PW91 gives pyrochlore La2Ti2O7 in Fd-3m a volume of 13.2 Å³/atom. Experimentally, La2Ti2O7 (P21) has a volume of 12.65 Å³/atom (diffraction).
PET-MAD-S 1.6 (machine-learned potential) gives InAl4GaN6 in Pm a bulk modulus of 192 GPa.